Computed values

crystal & space group & case & functional & remark & highest phonon wavenumber at q = 0 (without LO–TO splitting) [cm^-1] & measured \\
\hline
WSe2 & - & sheet, -0.5% biaxial strain in its plane & DFT (PBEsol) & without LO-TO splitting & 311 & - \\
SbI$_{3}$ & - & isolated sheet & r2SCAN meta-GGA & without LO-TO splitting & 179 & - \\
NaYAsBr & R3m & at 4 GPa & DFT-LDA & without LO-TO splitting & 224 & - \\
Ag2TaNbO6 & R-3 & - & SevenNet-0 (machine-learned potential) & without LO-TO splitting & 892 & - \\
AsBrCd$_{2}$ & P3m1 & constrained to the Cd$_{2}$AsCl lattice & SevenNet-0 (machine-learned potential) & without LO-TO splitting & 204 & - \\
Re$_{3}$Ru$_{5}$ & Pmm2 & - & MACE-MPA-0 (machine-learned potential) & without LO-TO splitting & 191 & - \\
Sr2Ag5Zn5 & P6mm & - & PET-OMat-S (machine-learned potential) & without LO-TO splitting & 199 & - \\
AlGa$_{2}$N$_{3}$ & Cmc2$_{1}$ & +3.6% uniaxial strain along [010] & DFT (PBEsol) & without LO-TO splitting & 685 & - \\
C40 CrSi$_{2}$ & - & +1% uniaxial strain along [0001] & SevenNet-0 (machine-learned potential) & without LO-TO splitting & 347 & unstrained CrSi2 (P6422): highest zone-centre phonon 456 cm⁻¹ (single crystal, 295 K, circularly polarised Raman) \\
rock-salt TiN & - & - & PET-OMAD-S (machine-learned potential) & without LO-TO splitting & 534 & - \\
Na$_{2}$OsS$_{4}$ & P$\bar{6}$2m & - & SevenNet-l3i5 (machine-learned potential) & without LO-TO splitting & 360 & - \\
TaNbP$_{2}$ & P3m1 & - & SevenNet-0 (machine-learned potential) & doubtful: it relaxed to a cell whose proportions differ from the given one's by over 8%; without LO-TO splitting & 452 & - \\
Al2CO & P-6m2 & at 6 GPa & DFT (PBEsol) & without LO-TO splitting & 782 & - \\
Ge$_{3}$Si$_{3}$N$_{8}$ & R3 & - & MACE-MPA-0 (machine-learned potential) & without LO-TO splitting & 877 & - \\
HfGeO$_{4}$ & Pmmn & - & MACE-MPA-0 (machine-learned potential) & doubtful: it relaxed to a cell whose proportions differ from the given one's by over 8%; without LO-TO splitting & 725 & - \\
AuCu3-type LaSn$_{3}$ & - & +2.25% uniaxial strain along [001], other dimensions held & DFT (PBEsol) & without LO-TO splitting & 143 & - \\
InGa$_{3}$AlSb$_{5}$ & R3m & - & DFT (PBE) & without LO-TO splitting & 306 & - \\
HfZrTi$_{2}$N$_{4}$ & Pmmm & +1.6% biaxial strain in the (010) plane, other dimensions held & MACE-MPA-0 (machine-learned potential) & without LO-TO splitting & 530 & - \\
Hf$_{3}$Sn$_{3}$N$_{8}$ & R3 & - & PET-OMat-S (machine-learned potential) & without LO-TO splitting & 765 & - \\
wurtzite AlP & P6$_{3}$mc & -3.6% biaxial strain in the (11-20) plane, other dimensions held & MACE-MPA-0+D3(BJ) (machine-learned potential) & without LO-TO splitting & 469 & - \\
L21 AuAgZn$_{2}$ & - & +2.4% biaxial strain in the (001) plane, other dimensions held & DFT (PBE) & without LO-TO splitting & 144 & - \\
GeS & - & isolated sheet, +1% biaxial strain in its plane & DFT (PBE) & doubtful: it relaxed to a cell whose proportions differ from the given one's by over 8%; without LO-TO splitting & 338 & - \\
HfZrSe$_{4}$ & P$\bar{3}$m1 & - & PET-OMAD-S+D3(BJ) (machine-learned potential) & without LO-TO splitting & 271 & - \\
InBeAs & P63/mmc & - & PET-MAD-S 1.6 (machine-learned potential) & without LO-TO splitting & 588 & - \\